alpha-HScO₂; GGA-PBE; calculated E_gap 4.7 eV
C15 CaPt2 (Fd-3m), at 1.5 GPa; GGA-PBE; cell volume per atom 19 Å³ per atom
Sr-V-Rh compound Sr₈V₃Rh₂ (#115); GGA-PBE; formation enthalpy 0.5 eV atom⁻¹
C15 TiCo₂ (#227); EAM (force field); cell volume per atom 13 Å³ per atom [observed: volume = 12.55 Å³/atom (diffraction)]
Nb-Cd compound NbCd (#51), under biaxial strain of +1% in the (001) plane; r²SCAN; lattice constant a 4.903 angstrom; lattice parameter b 2.913 angstrom; unit cell dimension c 5.403 angstrom; volumetric mass density 8.836 g/cc; nearest-neighbor distance averaged over all atoms 2.834 angstrom; min. Cd–1NN distance 2.877 angstrom
Pt-Cu-Al compound PtCu₃Al₄ (#123), under biaxial strain of +3% in the (001) plane; GGA-PBEsol; relative change in the (001) interplanar spacing -3.472 %
B2 GdCu; PET-OMat-S (machine-learned potential); cell volume per atom 22 Å³ per atom [observed: volume = 21.47 Å³/atom (diffraction)]
Ga5AlAs6 (C222); GGA-PBE; directionally averaged hole effective mass (harmonic mean) 0.068 m_e; shear modulus (VRH average) 39.75 GPa; VRH-averaged elastic modulus E 98.65 GPa
L21 CrCo₂Si; AM05; net magnetization 1.0 μ_B/atom
ordered LiTa₀.₅Nb₀.₅O₃ (#148), -4.5% biaxial strain in (0001), no Poisson relaxation; GGA-PBEsol; strain energy 49.22 meV per atom; mean in-plane stress (negative in compression) -17.43 GPa
potassium magnesium nickel fluoride K₄MgNi₃F₁₂ (#229); PBE+U; formation enthalpy -2.9 eV atom⁻¹
ordered NaTa₀.₅Nb₀.₅O₃ (#83), +3% biaxial strain in (001), no Poisson relaxation; GGA-PBE (remark: doubtful); CBM effective mass 0.42 m_e
YGa2N3 (P-3m1); GGA-PBE; cell volume per atom 11 Å³ per atom
ordered Mg₀.₅Zn₀.₅O (#8); rigid-ion Morse (force field); cell volume per atom 12 Å³ per atom
Re-Pt-Ga compound Re₂PtGa (#47); GGA-PBEsol; volumetric mass density 18.11 g/cc; nearest-neighbor distance averaged over all atoms 2.507 angstrom; lattice constant a 2.814 angstrom; lattice parameter b 4.043 angstrom; unit cell dimension c 5.134 angstrom; mean distance between the rhenium site and the 12 closest atoms 2.749 angstrom
cubic SrSnO₃; GGA-PBEsol; CBM effective mass 0.20 m_e